Crystal	Space group	System	experimental value	Functional	Result
NiSbO<sub>2</sub>	C222<sub>1</sub>, No. 20	-	-	r2SCAN	lattice constant a 5.170 Å; lattice constant b 8.566 Å; lattice constant c 4.926 Å; density 6.469 g/cm³; mean distance to the nearest neighbour 2.021 Å; shortest distance from O to its first shell of neighbours 2.020 Å
RhAsSe	P2<sub>1</sub>3, No. 198	-	RhAsSe (pyrite-type derivative): density = 8.16 g/cm³ (298 K, X-ray density)	r2SCAN	lattice constant a 5.969 Å; density 8.020 g/cm³; mean distance to the nearest neighbour 2.443 Å; shortest distance from Rh to its first shell of neighbours 2.461 Å; longest distance from Rh to its first shell of neighbours 2.518 Å
Ta2NbWRu2	Cmmm	at 5 GPa	-	r2SCAN	lattice constant a 4.438 Å; lattice constant b 13.47 Å; lattice constant c 3.167 Å; density 14.75 g/cm³; mean distance to the nearest neighbour 2.724 Å; shortest distance from Ta to its first shell of neighbours 2.723 Å
Ga2AlNP2	Imm2	-	-	r2SCAN	lattice constant a 3.614 Å; lattice constant b 3.671 Å; lattice constant c 15.08 Å; density 4.023 g/cm³; mean distance to the nearest neighbour 2.163 Å; shortest distance from P to its first shell of neighbours 2.294 Å
YNiAuZn	R3m, No. 160	-	-	r2SCAN	lattice constant a 4.277 Å; lattice constant c 13.87 Å; density 9.295 g/cm³; mean distance to the nearest neighbour 2.614 Å; shortest distance from Ni to its first shell of neighbours 2.476 Å; longest distance from Ni to its first shell of neighbours 3.039 Å
Ga<sub>4</sub>AlN<sub>2</sub>As<sub>3</sub>	R3m, No. 160	+0.5% (0001) biaxial strain	-	r2SCAN	lattice constant a 3.712 Å; lattice constant c 45.38 Å; density 5.140 g/cm³; mean distance to the nearest neighbour 2.149 Å; shortest distance from Al to its first shell of neighbours 1.871 Å; longest distance from Al to its first shell of neighbours 1.871 Å
TaWMo<sub>2</sub>N<sub>4</sub>	P-3m1, No. 164	P = 12 GPa	-	r2SCAN	lattice constant a 2.823 Å; lattice constant c 11.46 Å; density 12.86 g/cm³; mean distance to the nearest neighbour 2.152 Å; shortest distance from Ta to its first shell of neighbours 2.223 Å; longest distance from Ta to its first shell of neighbours 2.223 Å
Zn<sub>3</sub>NCl<sub>2</sub>I	Pm, No. 6	-	-	r2SCAN+rVV10	lattice constant a 6.176 Å; lattice constant b 3.634 Å; lattice constant c 6.637 Å; density 4.550 g/cm³; mean distance to the nearest neighbour 2.148 Å; β of the conventional cell 91.71 °
Zn<sub>2</sub>GeTe<sub>4</sub>	I-42m, No. 121	-	-	HSE06	lattice constant a 6.161 Å; lattice constant c 11.56 Å; density 5.404 g/cm³; mean distance to the nearest neighbour 2.619 Å; shortest distance from Zn to its first shell of neighbours 2.665 Å; longest distance from Zn to its first shell of neighbours 2.665 Å
Zn2SnSiAs4	I-42m	+1.6% biaxial strain in the (001) plane	-	HSE06	lattice constant a 5.802 Å; lattice constant c 11.32 Å; density 5.030 g/cm³; mean distance to the nearest neighbour 2.443 Å; shortest distance from Si to its first shell of neighbours 2.391 Å; longest distance from Si to its first shell of neighbours 2.391 Å
In<sub>4</sub>N<sub>2</sub>PAs	I-4, No. 82	-	-	r2SCAN	lattice constant a 5.529 Å; lattice constant c 10.76 Å; density 5.990 g/cm³; mean distance to the nearest neighbour 2.291 Å; mean distance from In to its 2 nearest neighbours 2.196 Å
KTlSeS	Ima2, No. 46	uniaxial [010] strain of +1.5%	-	r2SCAN	lattice constant a 7.019 Å; lattice constant b 8.120 Å; lattice constant c 7.956 Å; density 5.193 g/cm³; mean distance to the nearest neighbour 2.816 Å; shortest distance from Tl to its first shell of neighbours 2.584 Å
In<sub>5</sub>N<sub>2</sub>As<sub>2</sub>Sb	R3m, No. 160	-	-	r2SCAN	lattice constant a 4.037 Å; lattice constant c 51.08 Å; density 6.038 g/cm³; mean distance to the nearest neighbour 2.380 Å
LN-type ZnTiO<sub>3</sub>	-	-	a = 5.095, c = 13.718 Å (LiNbO3 type); ZnTiO3 (R-3): density = 5.16 g/cm³	HSE06	lattice constant a 5.081 Å; lattice constant c 13.73 Å; density 5.234 g/cm³; mean distance to the nearest neighbour 1.884 Å; mean distance from Ti to its 3 nearest neighbours 1.850 Å
InSe<sub>2</sub>	C2/m, No. 12	-	-	r2SCAN+D3(BJ)	lattice constant a 7.284 Å; lattice constant b 3.909 Å; lattice constant c 11.09 Å; density 5.774 g/cm³; mean distance to the nearest neighbour 2.554 Å; mean distance from In to its 5 nearest neighbours 2.723 Å
Hf<sub>2</sub>Si<sub>3</sub>C<sub>4</sub>Ge	R3m, No. 160	P = 6 GPa	-	r2SCAN	lattice constant a 3.374 Å; lattice constant c 42.17 Å; density 6.732 g/cm³; mean distance to the nearest neighbour 1.975 Å
KSnH	Ama2	-	-	PBEsol	lattice constant a 4.656 Å; lattice constant b 13.00 Å; lattice constant c 5.296 Å; density 3.292 g/cm³; mean distance to the nearest neighbour 2.084 Å
ScSnSbTe4	R3m	+1% uniaxial strain along [0001]	-	r2SCAN+rVV10	lattice constant a 4.261 Å; lattice constant c 42.15 Å; density 5.982 g/cm³; mean distance to the nearest neighbour 2.979 Å; shortest distance from Sc to its first shell of neighbours 2.882 Å; longest distance from Sc to its first shell of neighbours 3.042 Å
ScCu<sub>2</sub>Si<sub>2</sub>	Fmmm, No. 69	-	-	r2SCAN	lattice constant a 5.380 Å; lattice constant b 5.381 Å; lattice constant c 10.02 Å; density 5.228 g/cm³; mean distance to the nearest neighbour 2.432 Å; mean distance from Cu to its 4 nearest neighbours 2.342 Å
MgTiIrPt	I-4m2	-	-	r2SCAN	lattice constant a 4.165 Å; lattice constant c 6.921 Å; density 12.71 g/cm³; mean distance to the nearest neighbour 2.708 Å
CaPtO<sub>3</sub>	Cmcm, No. 63	-	a = 3.126, b = 9.92, c = 7.351 Å (diffraction, on the paper's own axes)	r2SCAN	lattice constant a 3.151 Å; lattice constant b 9.911 Å; lattice constant c 7.373 Å; density 8.168 g/cm³; mean distance to the nearest neighbour 2.087 Å; mean distance from Pt to its 6 nearest neighbours 2.042 Å
In<sub>4</sub>P<sub>3</sub>Sb	P-43m, No. 215	-	-	r2SCAN	lattice constant a 6.068 Å; density 5.009 g/cm³; mean distance to the nearest neighbour 2.609 Å
V<sub>2</sub>SiO<sub>5</sub>	I4<sub>1</sub>/amd, No. 141	uniaxial [001] strain of -3%	-	r2SCAN	lattice constant a 5.403 Å; lattice constant c 12.05 Å; density 3.965 g/cm³; mean distance to the nearest neighbour 1.766 Å; shortest distance from O to its first shell of neighbours 1.621 Å; longest distance from O to its first shell of neighbours 2.023 Å
InGaAlN<sub>3</sub>	P3m1, No. 156	P = 10 GPa	-	r2SCAN	lattice constant a 3.204 Å; lattice constant c 7.962 Å; density 5.947 g/cm³; mean distance to the nearest neighbour 1.911 Å; shortest distance from In to its first shell of neighbours 2.057 Å; longest distance from In to its first shell of neighbours 2.145 Å
MnCoNi<sub>4</sub>	Pmm2, No. 25	-	-	r2SCAN	lattice constant a 2.536 Å; lattice constant b 3.474 Å; lattice constant c 7.562 Å; density 8.690 g/cm³; mean distance to the nearest neighbour 2.464 Å; shortest distance from Mn to its first shell of neighbours 2.523 Å
PbSnSSe	R3m, No. 160	P = 3 GPa	-	r2SCAN	lattice constant a 4.171 Å; lattice constant c 20.42 Å; density 7.075 g/cm³; mean distance to the nearest neighbour 2.912 Å; shortest distance from Pb to its first shell of neighbours 2.950 Å; longest distance from Pb to its first shell of neighbours 3.020 Å
NaSc2BiO6	R3	at 16 GPa	-	HSE06	lattice constant a 5.321 Å; lattice constant c 14.01 Å; density 6.061 g/cm³; mean distance to the nearest neighbour 2.028 Å; shortest distance from Sc to its first shell of neighbours 1.986 Å; longest distance from Sc to its first shell of neighbours 2.171 Å
Ba<sub>3</sub>SrAg<sub>4</sub>Se<sub>6</sub>	Cm, No. 8	-1.5% (100) biaxial strain	-	HSE06	lattice constant a 16.34 Å; lattice constant b 4.330 Å; lattice constant c 12.76 Å; density 6.051 g/cm³; mean distance to the nearest neighbour 2.848 Å; shortest distance from Sr to its first shell of neighbours 3.089 Å
Ba<sub>2</sub>TiSnO<sub>6</sub>	Fm-3m, No. 225	P = 6 GPa	-	r2SCAN	lattice constant a 8.043 Å; density 6.857 g/cm³; mean distance to the nearest neighbour 2.149 Å; shortest distance from Ti to its first shell of neighbours 1.964 Å; longest distance from Ti to its first shell of neighbours 1.964 Å; change in volume -3.240 %
Au<sub>2</sub>Ag<sub>3</sub>	Immm, No. 71	-	-	r2SCAN	lattice constant a 2.896 Å; lattice constant b 4.129 Å; lattice constant c 14.51 Å; density 13.73 g/cm³; mean distance to the nearest neighbour 2.892 Å
InGaAl₂N₄	No. 82	(001) plane strained biaxially by +3%	-	r2SCAN	lattice constant a 4.706 Å; lattice constant c 8.712 Å; density 5.069 g/cm³; mean distance to the nearest neighbour 1.946 Å; shortest distance from N to its first shell of neighbours 1.899 Å; longest distance from N to its first shell of neighbours 2.158 Å
Ni<sub>7</sub>Al	I4/mmm, No. 139	-	-	r2SCAN	lattice constant a 3.501 Å; lattice constant c 14.04 Å; density 8.452 g/cm³; mean distance to the nearest neighbour 2.450 Å; shortest distance from Ni to its first shell of neighbours 2.441 Å; longest distance from Ni to its first shell of neighbours 2.502 Å